Calculated properties

crystal  space group  system  functional  remark  result  observed
La2PdCuGe2  P-6m2  -  AM05  -  density of electronic states g(E) within roughly 0.4 eV on either side of the Fermi level 0.674 states/eV per atom  -
La₈Si₅As  I4̄, tetragonal  neutral V_{La} center (site 2 of 2), 28-atom supercell, elemental reference states  PET-OMAD-S (machine-learned potential)  -  formation energy 2.32 eV  -
Rb2LiCrI6  P-3m1  (10-10) surface, 6.8 Å film  r²SCAN+SOC  -  total magnetic moment per atom 0.30 μB per atom  -
Sb₄STe₅  -  neutral V_{Te} center (site 5 of 5) in a sheet, supercell size: 20 atoms  DFT (r2SCAN)  doubtful  electron affinity 4.34 eV  -
LaAu10Ag2  P-1  Ni substituting for Au (site 5 of 6), 1 in 20  MACE-MPA-0 (machine-learned potential)  -  substitutional energy 0.76 eV  -
InGa₄As₂Sb₃  Cm, monoclinic  neutral V_{Sb} center (next to 4 Ga), 30-atom supercell, elemental reference states  r²SCAN-L  doubtful: it includes the strain energy of another functional's geometry  formation energy 2.96 eV  -
Cd7Se2Te5  R3m  neutral H interstitial, 42-atom cell  r²SCANh  -  calculated largest gap near E_F 0.656 eV; calculated ε(lowest unoccupied) − ε(highest occupied) 0.000 eV  Cd7Se2Te5 (alloy, F-43m): band gap 1.39 eV (film, 295 K, band-edge)
Cs3RbSr4Sb4  I4mm  -  hybrid DFT (HSE06)  -  formation energy per atom -0.90 eV per atom  -
Nb5Se4  I4/m  Cl substituting for Se, 1 in 12  DFT (PBEsol)  -  substitutional energy 1.18 eV  -
ZnSnPSb  Cc, monoclinic  -  DFT (PBEsol)  -  mean atomic volume 26.2 Å3/atom  -
NbPd₂ (100)  I4/mmm, tetragonal  10.0 Å thick  DFT (r2SCAN)  -  calculated band-gap energy 0.00 eV  -
ScTa₄Fe₅  P4/mmm, tetragonal  -  PET-OMat-S (machine-learned potential)  without LO-TO splitting  maximum zone-center phonon frequency (no LO-TO splitting) 275 cm⁻¹  -
CsCuF₃  I4/mcm, tetragonal  neutral V_{Cu} center, 30-atom supercell, elemental reference states  r²SCAN+SOC  doubtful: it includes the strain energy of another functional's geometry  formation energy 2.03 eV  -
Hf4MoPd  P4/mmm  -  DFT (PBEsol)  -  mean atomic volume 18.7 Å3/atom  -
YSc₂S₃  P3̄m1, trigonal  -  SOGGA  -  density of electronic states g(E) within roughly 0.2 eV on either side of the Fermi level 0.488 states/eV per atom  -
dolerophanite (Cu₂SO₅)  -  Bi_{Cu} center (4-fold site), with 25% bismuth  LDA+U  -  net spin magnetisation per cell 2 μ_B; largest local spin magnetic moment μ_spin 0.638 μ_B  -